DFT results

According to PBEsol, an ultrathin sheet of PtS2Se2Sn has a hole effective mass (harmonic mean over directions) of 0.390 m₀.
At the r2SCAN level, TaNbW2C4 (P2/m) shows a density of states N(E) averaged over approximately EF ± 0.2 eV of 0.390 states/eV per atom.
According to SevenNet-0 (machine-learned potential), IrPdPt2Si4 (Pm) has a volume per atom of 15.2 A^3/atom.
According to r2SCAN, β-Ti (at a pressure of 5 GPa) has a volume per atom of 16.5 A^3/atom. Experiment gives Ti (Im-3m) at ambient pressure a volume of 17.68 Å³/atom (298 K, diffraction).